Simulation summary

Compound	Symmetry	System	Functional	Remark	Computed bandgap energy [eV]	lab value
Sn3Fe5	#65	-	r²SCAN	-	0.00	-
MgSc2Pd3	P4/mmm	-	r²SCAN	-	0.00	-
MoTiZr2Se8	#12	2D sheet, 1 monolayer	HSE	-	0.00	-
Sr2Ba2SO3	#139	-	HSE	-	3.06	-
Rh3Ir4	#69	-	HSE	-	0.00	-
SnIrLu	#189	-	HSE12	-	0.00	-
TiInK2Cl6	#148	-	HSE	doubtful	2.66	-
RhTi2N	#166	-	BEEF-vdW	-	0.00	-
SmSF	P4/nmm	-	HSE	doubtful	1.04	band gap 2.53 eV (optical absorption edge)
Sn2ZrSe6	#148	2D sheet, 3 monolayers	r²SCAN	-	0.62	-
CdGaAsSe	R3m	-	PBEsol+D3	doubtful: the gap is so narrow that the bands may be crossed or inverted	0.09	-
CoAuF6	#2	2D sheet, 1 monolayer	HSE12	-	4.16	-
(110) AlIrMnNb surface	#216	film thickness 4.3 Å	HISS	-	0.00	-
(010) Ga2Ag5Ba surface	#71	film thickness 3.8 Å	HSE	-	0.00	-
Co4WNb	#216	-	HISS	-	0.00	-
(11-20) AlIn3As4 surface	#156	film thickness 8.4 Å	r2SCAN+rVV10	-	1.62	-
Al3ZnMg2Sb3Te3	#8	-	DD-RSH-CAM	-	2.18	-
SnZrSiGeO8	#119	-	PBE0	-	5.56	-
(100) Co2Mo2W surface	#107	film thickness 10.8 Å	r²SCAN	-	0.00	-
V7Ge	I4/mmm	-	GGA-PBEsol	-	0.00	-
Ge2STe	P21/m	(010) surface, 4.0 Å film	r²SCAN	-	0.65	-
Al3PtCo2	-	slab cut parallel to the (110) plane, thickness: approx. 8 Å, indexing: ordered cell, substitution: Ga for outermost Al	GGA-PBEsol	-	0.00	-
Rb3CsGe2Cl6Br2	#38	-	evGW0@r2SCAN	-	2.75	-
(001) ZrMnS3 surface	#11	film thickness 14.4 Å	DFT-LDA	-	0.00	-